Calculated properties

When wolframite-type InVO4 in P2/c is calculated with DFT-HSE06, the calculated maximum gap around the Fermi energy is 3.041 eV and the calculated energy separation between the highest filled and lowest empty states is 3.041 eV. When a Se substitutional on I (Se_I) in orthorhombic ZrIBr₂ in Amm2 (1 in 8) is calculated with optB88-vdW, the calculated maximum gap around the Fermi energy is 0.210 eV and the calculated energy separation between the highest filled and lowest empty states is 0.000 eV. We ran DFT-PBEsol on Mn substituting for Cu in BaCu2O2 in I41/amd (1 in 12) and found that its calculated maximum gap around the Fermi energy is 0.380 eV and its calculated energy separation between the highest filled and lowest empty states is 0.236 eV. We ran RS-DDH on tetragonal ordered CaSe₀.₅Te₀.₅ in P4/mmm and found that its calculated maximum gap around the Fermi energy is 2.860 eV and its calculated energy separation between the highest filled and lowest empty states is 2.860 eV. As measured, undoped InGaZnO4 (R-3m) has a band gap of 3.5 eV (single crystal). We ran DFT-r2SCAN on neutral interstitial Zn (Znᵢ) in rhombohedral indium gallium zinc oxide (InGaZnO₄) in R3m (28-atom cell) and found that its calculated maximum gap around the Fermi energy is 1.341 eV and its calculated energy separation between the highest filled and lowest empty states is 0.000 eV. When undoped LuVO4 (I41/amd) is measured, the band gap is 3.76 eV (optical absorption). We ran CAM-B3LYP on an Ir substitutional on vanadium (Ir_V) in scheelite-type LuVO₄ in I4₁/a (1 in 4) and found that its calculated maximum gap around the Fermi energy is 5.018 eV, its calculated energy separation between the highest filled and lowest empty states is 5.018 eV, its net spin magnetic moment per cell is 2 Bohr magnetons and its highest spin moment of any atom is 1.191 Bohr magnetons. We ran DFT-r2SCAN on triclinic Ga₇P₃As₂Sb₂ in P1 and found that its calculated maximum gap around the Fermi energy is 0.899 eV and its calculated energy separation between the highest filled and lowest empty states is 0.899 eV. When trigonal GaAlPAs in P3m1 is calculated with DSH, the calculated maximum gap around the Fermi energy is 2.192 eV and the calculated energy separation between the highest filled and lowest empty states is 2.192 eV. When a neutral Na vacancy in NaY2AgSe4 in P2/m (32-atom cell) is calculated with DFT-HSE06, the calculated maximum gap around the Fermi energy is 2.540 eV and the calculated energy separation between the highest filled and lowest empty states is 0.000 eV. We ran DD-PBE0 on monoclinic copper zinc gallium selenide (CuZnGaSe₃) in Cm and found that its calculated maximum gap around the Fermi energy is 0.872 eV and its calculated energy separation between the highest filled and lowest empty states is 0.872 eV. When the neutral Se vacancy (V_Se) (site 2 of 6) in trigonal Ga₈TeSe₆S in P3m1 (48-atom cell) is calculated with HSE06+D3(BJ), the calculated maximum gap around the Fermi energy is 0.703 eV and the calculated energy separation between the highest filled and lowest empty states is 0.703 eV. We ran HISS on Be3ZnSe4 in P-43m and found that its calculated maximum gap around the Fermi energy is 3.907 eV and its calculated energy separation between the highest filled and lowest empty states is 3.907 eV.